Task: estimate the HISS result for YPd₅Al₄ intermetallic (P4/mmm, No. 123) (+0.75% axial strain in the [100] direction) (remark: doubtful: differences from other cells or methods may come from unequal k-meshes, smearings or other settings).
Answer: strain energy E_s 0.158 meV per atom and stress along the uniaxial loading direction (positive for tension) 0.341 GPa

Q: What does WC give for CrGa intermetallic (Fd3̄m, No. 227)?
A: The V/N is 13.1 Å^3/atom.
Measurements on CrGa (R-3m) find a volume of 13.78 Å³/atom (diffraction).

Q: What does r2SCAN meta-GGA give for cotunnite HfO2 (Pnma)?
A: The cell length a is 5.518 angstrom, the unit cell dimension b is 3.300 angstrom, the unit-cell edge length c is 6.438 angstrom, the density is 11.93 g/cc, the mean nearest-neighbour distance is 2.128 angstrom and the distance from hafnium to the closest atom in its first coordination shell is 2.119 angstrom.
Experiment gives HfO2 (tetragonal, P42/nmc) a density of 10.01 g/cm³ (theoretical density).

Q: What does DFT (PBEsol) give for ZrBiLaPbO₆ (R3, No. 146)?
A: The electron effective mass m* is 0.93 mₑ.

Q: What does DFT (PBEsol) give for TlGaF6 (R-3)?
A: The bulk modulus is 30 GPa.

Task: estimate the r2SCAN+D3(BJ) result for Al5As4Sb (I-4).
Answer: V/N 23.8 Å^3/atom

Task: estimate the DFT (PBEsol) result for GaMo₄GeC₂ (P6̄m2, No. 187) (-4.5% axial strain in the [0001] direction).
Answer: density of states within about 0.2 eV of the Fermi energy 0.517 states/eV per atom, strain energy E_s 16.18 meV per atom and stress along the uniaxial loading direction (positive for tension) -8.034 GPa

Q: What does HSE06 hybrid DFT give for ordered In₀.₄Ga₀.₆P (Imm2, No. 44)?
A: The electron effective mass m* is 0.11 mₑ.